r2SCAN run on YCoRuGe2 [I-4m2], (100) surface, 10.1 Å film finished: WF = 4.44 eV
r2SCAN+SOC run on trigonal Pd2IrTe6 [P-31m, No. 162] finished: DOS within ~0.2 eV of E_F = 0.361 states/eV per atom
PBEsol run on trigonal Ru2SrO6 [P-31m, No. 162], Ru-site Y, Y doping level: 16.7% (remark: doubtful: the moment doesn't fit the electron count, so bands are partly filled on this k-mesh) finished: net spin magnetisation per cell = 1.301 μ_B, highest spin moment of any atom = 0.746 μ_B
PET-OMat-S (machine-learned potential) run on hexagonal Zn3Co2Sc3 [P-62m, No. 189], neutral Zn-site vacancy, 24-atom supercell, referenced to the pure elements finished: defect formation energy = 1.30 eV
r2SCAN+rVV10 run on MnPt3O8 [R-3m], sheet, 2 layers (remark: not the ground state) finished: E_vac − E_VBM = 7.47 eV
HSE06 run on cubic AlWNb6 [Pm-3, No. 200], neutral Nb-on-W antisite defect, supercell size: 32 atoms finished: DOS within ~0.4 eV of E_F = 0.667 states/eV per atom
mBEEF run on monoclinic PtZrHfSe6 [Cm, No. 8], 2D sheet, 2-layer-thick film finished: E_vac − E_CBM = 4.83 eV
r2SCAN+SOC run on monoclinic Nb2HfSe6 [C2/m, No. 12], 2D sheet, 2-layer-thick film finished: theoretical band gap = 0.00 eV
MS-PBEl run on Na2PtO3 [C2/m] finished: volume per atom = 11.5 Å³ per atom; vs experimental value: Na2PtO3 (C2/c): volume = 11.23 Å³/atom (diffraction)
HSE06 run on Pt8CuAg [P4/m] finished: formation energy from the elements = -0.05 eV atom⁻¹
r2SCAN run on (10-10)-oriented trigonal GaIn2N3 surface [P-3m1, No. 164], film 8.3 angstroms in thickness finished: WF = 5.18 eV
HSE06 run on monoclinic ordered Sn0.1Si0.9 [Cm, No. 8] (remark: doubtful: the k-points may have missed a band edge, or a crossing of bands) finished: theoretical largest gap near E_F = 0.729 eV, theoretical HOMO-LUMO gap = 0.729 eV